* Si5C3Ge2 in Cm: PET-OMat-S (machine-learned potential) volume 14.1 A^3/atom
* (11$\bar{2}$0)-oriented YLaSb$_{2}$ surface in R$\bar{3}$m, film thickness 4.5 Å: PBEsol E$_{vac}$ − E$_{CBM}$ 3.37 eV
* (100)-oriented α-potassium bifluoride surface, film thickness 8.4 Å: r2SCAN theoretical electronic band gap 7.74 eV
* cryolite-type Na3ScCl6, (010) surface, 3.6 Å film: RPBE (remark: doubtful: it includes the strain energy of another functional's geometry) surface energy per unit area 0.33 J/m²
* hafnium oxide in P4$_{2}$/nmc: LDA unit-cell parameter a 3.537 Å, c 5.102 Å, crystal density 10.95 g/cm³, avg. NN distance r$_{NN}$ 2.051 Å, separation of the closest pair of atoms 2.051 Å; vs lab value: HfO2 (tetragonal, P42/nmc): density = 10 g/cm³
* Ni$_{3}$CoSi$_{8}$ in Pm$\bar{3}$m, ruthenium atom occupying a nickel lattice site, on 1 of 12 sublattice sites: PBEsol unit-cell parameter a 5.372 Å, average distance from the dopant site to its 8 nearest neighbors 2.393 Å, relative change in volume per atom 0.894 %
* (010)-oriented AlGaP$_{2}$ surface in Pmc2$_{1}$, film thickness 13.4 Å: PBE+D3 VBM depth below vacuum 5.36 eV
* niobium dioxide in P6$_{3}$/mmc, 2D form, 1 ML: PBE+D3(BJ) avg. NN distance r$_{NN}$ 2.078 Å, thickness excluding van der Waals radii 2.357 Å, unit-cell parameter a 2.965 Å
* alpha-gallium oxide: PBEsol volume 9.7 A^3/atom; vs lab value: Ga2O3 (C2/m): volume = 10.44 Å³/atom (273 K, diffraction)
* Ga$_{2}$InP$_{3}$ in P3m1, neutral phosphorus vacancy defect (next to 4 Ga), 24-atom supercell, elemental reference states: SevenNet-0 (machine-learned potential) formation enthalpy 2.44 eV
* Ti2MoSi6 in C222: r2SCAN+rVV10 density of states within about 0.4 eV of the Fermi energy 0.288 states/eV per atom
* Co in Fm-3m, (311) surface, 13.8 Å film: PBEsol (remark: doubtful: it includes the strain energy of another functional's geometry) surface energy per unit area 2.97 J/m²; vs lab value: Co (Fm-3m): mean surface energy = 2.282 J/m² (high temperature, near melting point)
* Ni$_{4}$La$_{2}$Si$_{3}$Ge in Amm2: PBEsol volume 16.1 A^3/atom
* (010)-oriented BaNCSCl surface in P2$_{1}$/m, film thickness 6.9 Å: PBE0@PBE theoretical minimum direct energy gap 5.878 eV
* NaBiTi2O6 in C2/m: TPSS (remark: doubtful: it includes the strain energy of another functional's geometry) E$_{form}$ -2.41 eV atom⁻¹
* (001)-oriented scheelite-type zirconium silicate surface, film thickness 8.0 Å: PBE theoretical electronic band gap 4.01 eV; vs lab value: bulk ZrSiO4 (phase not stated): band gap = 6.5 eV